compound; symmetry; system; method; result; lab value
B4PAsSb2; R3m; -; HISS; calculated E_g^dir 2.091 eV; -
CdSnSeTe; P6_3mc; lattice fixed to that of SnZnSeTe; r2SCAN+rVV10; calculated E_g^dir 0.948 eV; -
Hg3Se2Cl2; I2_13; -; HSE06; calculated E_g^dir 2.898 eV; band gap = 3.2 eV (diffuse reflectance)
Zn2HgTe3; P3m1; sheared by +1.2% between the [1-100] and [11-20] axes; HSE06; "calculated E_g^dir 1.039 eV; strain-induced change in total energy 0.311 meV/atom; shear stress 0.269 GPa"; -
zinc-blende ZnS; -; +1% (110) biaxial strain; DD-PBE0; calculated E_g^dir 3.261 eV; unstrained ZnS (β, F-43m): band gap = 3.66 eV
P; R-3m; under 6 GPa; DD-r2SCANH; calculated E_g^dir 1.712 eV; P (A17, Cmce) at ambient pressure: band gap = 0.3 eV
TeO3; R-3c; -3% biaxial strain in the (0001) plane, other dimensions held; WC; calculated E_g^dir 1.817 eV; -
α-AgGaO2; R-3m; -3% uniaxial strain along [0001], other dimensions held; HSE06; calculated E_g^dir 3.890 eV; unstrained AgGaO2 (Pna21): band gap = 2.2 eV (powder)